Computed values

| formula | space group | case | experimental value | theory | remark | result |
|---|---|---|---|---|---|---|
| laurite (RuS2) | - | -4.5% uniaxial strain along [111], other dimensions held | - | DFT (PBE) | doubtful | hole mass (harmonic mean over directions) 1.023 m_e |
| O5PbW | Pm | on the lattice of HfWO5 | - | mBJ | doubtful | hole mass (harmonic mean over directions) 2.391 m_e |
| O4TaY | Cmmm | - | O4TaY (P2/c): Young's modulus 182 GPa (film, nanoindentation) | DFT (PBEsol) | - | hole mass (harmonic mean over directions) 2.303 m_e; shear modulus (Hill average) 80.08 GPa; Young's modulus (Hill average) 210.1 GPa; Poisson's ratio (Hill average) 0.312; longitudinal speed of sound in a polycrystal 6.453 km/s |
| O8SiTi3 | P2/m | -3.6% biaxial strain in the (001) plane, other dimensions held | - | DFT (PBE) | - | hole mass (harmonic mean over directions) 4.097 m_e |
| Ba3BiNaO6 | R-3c | +1% uniaxial strain along [1-100] | - | DFT-LDA | doubtful | hole mass (harmonic mean over directions) 1.938 m_e |
| rhombohedral AlLaO3 | - | -0.8% biaxial strain in the (0001) plane | - | optB88-vdW | doubtful | hole mass (harmonic mean over directions) 1.624 m_e |
| Bi3GeSbTe7 | P3m1 | - | - | rVV10 | - | hole mass (harmonic mean over directions) 0.087 m_e; shear modulus (Hill average) 21.94 GPa; Young's modulus (Hill average) 54.71 GPa; elastic constant C11 72.04 GPa; elastic constant C12 18.06 GPa |
| Ge2N4Si | Imma | - | - | DFT (PBEsol) | doubtful | hole mass (harmonic mean over directions) 0.945 m_e |